Computed values

- In2AlAsSb2 (P3m1), (11-20) surface, 9.0 Å film: HSE03 E_vac − E_VBM 5.1 eV
- GaAl2As3 (P3m1), neutral Ga vacancy, under +1% of biaxial strain in the (0001) plane ({111} on the underlying cubic axes), 54-atom cell: HSE06 (remark: doubtful) calculated maximum bandgap in the neighbourhood of the Fermi energy 1.038 eV, total magnetic moment per cell 3 μ_B
- YInScAlN4 (Cm), (010) surface, 8.8 Å film: HSEsol E_vac − E_VBM 4.8 eV
- monoclinic ordered GeSb2Se0.5Te3.5 (No. 8), nanosheet, 1 ML: HSE06 calculated band gap E_g 0.7 eV
- cubic SrTiO3, neutral hydrogen in an interstitial position (H_{i}), supercell of 40 atoms: SCAN total magnetic moment per cell 1 μ_B, maximum spin magnetic moment on a single atom 0.349 μ_B
- tetragonal Ba2HfO4 (No. 139), neutral oxygen vacancy (VO) (next to 1 Hf), supercell of 35 atoms: PBEsol average outward breathing displacement of the defect's nearest neighbours 0.097 Å, largest host-atom relaxation distance 0.097 Å
- rutile-type ZrO2(100) slab, 4.9 Å thick layer: PBE average nearest-neighbor distance ⟨d_NN⟩ 1.977 Å, film thickness measured between the outermost atomic centers 4.367 Å, shortest interatomic distance d_min 1.968 Å
- Rb2LiAu3 (P-3m1): PBE bulk modulus 16 GPa
- lonsdaleite (C), (10-11) facet, slab thickness 16.4 Å, H-passivated: optB88-vdW (remark: doubtful: it includes the strain energy of another functional's geometry) surface formation energy with respect to the bulk and H2 molecules -0.650 J m-2
- monoclinic Ti3ZrCrN5 (No. 8): optB86b-vdW (remark: doubtful: it includes the strain energy of another functional's geometry) formation enthalpy -1.6 eV/atom
- MgCdSn2Se4 (Cmmm), Cl substituting for Se (next to 1 Cd, 1 Mg and 4 Sn), 6.25% Cl: PBE lattice constant a 8.292 Å, cell parameter along the b axis 11.86 Å, cell parameter along the c axis 4.157 Å, mean distance between the dopant and its 6 nearest neighbours 3.080 Å, relative change in mean atomic volume 1.528 %
- lautite (CuAsS) (No. 62), substitutional phosphorus on the arsenic site (PAs), 12.5% P-doped: rev-vdW-DF2 D(E) averaged from about 0.4 eV below to about 0.4 eV above E_F 0.103 states/eV per atom
- tetragonal Nb4CN2(100) slab (No. 119), 8.8 Å thick layer: PBE D(E) averaged from about 0.2 eV below to about 0.2 eV above E_F 0.529 states/eV per atom
- monoclinic RbSO2F(001) slab (No. 11), 6.8 Å thick layer: r²SCAN+rVV10 electron affinity (EA) 1.7 eV
- monoclinic ordered Ga0.4Al0.6As0.4P0.6 (No. 8): HSE06 calculated band gap E_g 2.1 eV
- fergusonite YNbO4 (C2/c): r²SCAN lattice constant a 7.083 Å, cell parameter along the b axis 10.98 Å, cell parameter along the c axis 5.093 Å, interaxial angle β in the conventional cell 131.8 deg [experiment: a = 7.645, b = 10.999, c = 5.317 Å (structure refinement by Weitzel & Schröcke, on the paper's own axes)]
- trigonal Ge3SSeTe(11-20) slab (No. 156), 9.9 Å thick layer: r²SCAN electron affinity (EA) 4.1 eV
- hexagonal BiTaN2S (No. 187), neutral bismuth vacancy (VBi), 30-atom cell, μ_i = μ_i(pure element): PBEsol E_f 2.2 eV
- YLuCl6, substitutional sulfur on the chlorine site (SCl) in a sheet, 1-in-24 replacement: PBEsol total magnetic moment per cell 1 μ_B, maximum spin magnetic moment on a single atom 0.615 μ_B
- orthorhombic HfSi2 (No. 70): PBE lattice constant a 5.058 Å, cell parameter along the b axis 8.631 Å, cell parameter along the c axis 8.921 Å, density 8.003 g/cm^3, average nearest-neighbor distance ⟨d_NN⟩ 2.642 Å, average distance d_avg from Hf to the 10 nearest atoms 2.816 Å [experiment: HfSi2 (Cmcm): density 8.03 g/cm³ (theoretical density)]
- monoclinic InTeI (No. 14): r²SCAN+D3(BJ) atomic volume 37 A^3/atom [experiment: volume 38.96 Å³/atom (diffraction)]
- Pb3BrCl5, nanosheet: PBEsol E_vac − E_VBM 7.4 eV
- rhombohedral ordered Mg0.5Cd0.5S0.5Te0.5(11-20) slab (No. 160), 8.6 Å thick layer: PBEsol calculated E_g (direct) 1.816 eV
- triclinic YLaSiGeO7 (No. 1): PBEsol density 4.704 g/cm^3, average nearest-neighbor distance ⟨d_NN⟩ 1.796 Å, lattice constant a 4.821 Å, cell parameter along the b axis 5.795 Å, cell parameter along the c axis 5.851 Å, average distance d_avg from Si to the 4 nearest atoms 1.648 Å
- monoclinic K2SnCl6, substitutional cesium on the potassium site (CsK), 1-in-8 replacement: SevenNet-0 (machine-learned potential) substitution energy -0.1 eV
- pyrochlore Y2Ge2O7 (Fd-3m), Al substituting for Ge, 1 in 8: PET-OMat-S+D3(BJ) (machine-learned potential) substitution energy -2.1 eV
- rhombohedral Si2CGe(11-20) slab (No. 160), 6.9 Å thick layer: PBEsol E_vac − E_F 4.5 eV
- trigonal SrAs2O6(11-20) slab (No. 162), 4.9 Å thick layer: PBE E_vac − E_VBM 6.6 eV
- CaPd2Ge2 (I4/mmm), under -1.5% of biaxial strain in the (001) plane (on the ordered crystal's own axes): PBE lattice constant a 4.289 Å, cell parameter along the c axis 10.35 Å [experiment: unstrained CaPd2Ge2 (ThCr2Si2-type tetragonal, I4/mmm): a = 4.322, c = 9.967 Å (300 K, powder XRD)]
- monoclinic ordered Cd0.375Zn0.625S0.625Se0.375 (No. 8): PBE lattice constant a 27.47 Å, cell parameter along the b axis 4.022 Å, cell parameter along the c axis 7.042 Å, density 4.678 g/cm^3, average nearest-neighbor distance ⟨d_NN⟩ 2.428 Å, interaxial angle β in the conventional cell 104.4 deg
- W2S3Te (P-3m1): HSE06 calculated maximum bandgap in the neighbourhood of the Fermi energy 0.707 eV, calculated energy gap between occupied and unoccupied states 0.707 eV
- CoTe2, (010)-oriented film, about 9 Å thick, with selenium in place of the outermost tellurium: PBE D(E) averaged from about 0.2 eV below to about 0.2 eV above E_F 0.762 states/eV per atom, near-E_F spin polarization -7.25 %, maximum spin magnetic moment on a single atom 0.583 μ_B